Computed values

According to ωB97X, Sn2O3 [P2_1/c] (in the Pb2O3 lattice) has a calculated band gap of 6.40 eV.
At the PET-OMAD-S (machine-learned potential) level, ordered Ta0.5Nb0.5As [Pc] shows a volume of 17.1 Å³ per atom.
At the DFT (r2SCAN) level, PdPb2 [I4/mcm] (remark: without LO-TO splitting) shows a highest zone-center phonon of 136 cm⁻¹.
According to rVV10, HfZrTiTe6 [P3m1] has a density of states within about 0.2 eV of the Fermi level of 0.414 states/eV per atom.
According to r2SCAN+D3(BJ)-ATM, VZn3 [Fm-3m] has a volume of 13.9 Å³ per atom. As measured, VZn3 (Pm-3m) has a volume of 14.24 Å³/atom (diffraction).
According to DFT (PBEsol), ZrRhPt [P6_3/mmc] (in the TiRhPt lattice) has a density of states within about 0.2 eV of the Fermi level of 0.526 states/eV per atom, a Drude plasma energy (mean over directions) of 3.888 eV, a Drude plasma energy (in the basal plane) of 3.606 eV, a Drude plasma energy (along c) of 4.398 eV, a resistivity times mean free path, ρλ (mean over directions) of 14.15 10⁻¹⁶ Ω m² and a resistivity times mean free path, ρλ (in the basal plane) of 18.41 10⁻¹⁶ Ω m².
According to GLLB-SC, TaN [I4_1md] (biaxially strained by +2.4% in the (001) plane, cell otherwise fixed) has a calculated band gap of 1.10 eV. Experimentally, unstrained TaN (ε, hexagonal, P-62m) has a band gap of 0 eV (a metal, no gap).
According to r2SCANh, CrTiSi3C5 [P3m1] (-1% biaxial strain in the (0001) plane) has a calculated band gap of 0.70 eV.
At the hybrid DFT (HSE06) level, Ni9Ga2Ge [P-3m1] shows a calculated band gap of 0.00 eV.
At the PET-OMat-S (machine-learned potential) level, Co2ZnGe2 [P-3m1] shows a shear modulus (Hill average) of 58.26 GPa, a Young's modulus (Hill average) of 152.8 GPa, an elastic constant C11 of 201.7 GPa, an elastic constant C12 of 86.57 GPa, an elastic constant C13 of 87.24 GPa and an elastic constant C33 of 310.7 GPa.
At the hybrid DFT (HSE06) level, Fe7Co [R-3m] shows a magnetic moment of 2.76 μB per atom.
According to hybrid DFT (HSE06), KTlPdClBr3 [Pm] has a formation energy of -1.15 eV per atom.
At the hybrid DFT (HSE06) level, Cs2PdH2 [I4/mmm] shows a calculated band gap of 1.99 eV.
According to revPBE0, ordered Sc0.2In0.8N [I-4m2] has a volume of 15.4 Å³ per atom.
At the OFR2 level, TaCu3 [Pm-3m] (in the TaCo3 lattice) shows a density of states within about 0.2 eV of the Fermi level of 1.344 states/eV per atom and a mean Fermi velocity of 2.532 10⁵ m/s.
At the rSCAN level, MnGa4 [Im-3m] (at p = 8 GPa) shows a density of states within about 0.4 eV of the Fermi level of 0.242 states/eV per atom and a largest spin moment on one atom of 1.557 μB. Experimentally, MnGa4 (cubic PtHg4 type, Im-3m) at ambient pressure has an ordered moment of 0.8 μB (for Mn, 1.5 K, neutron powder diffraction).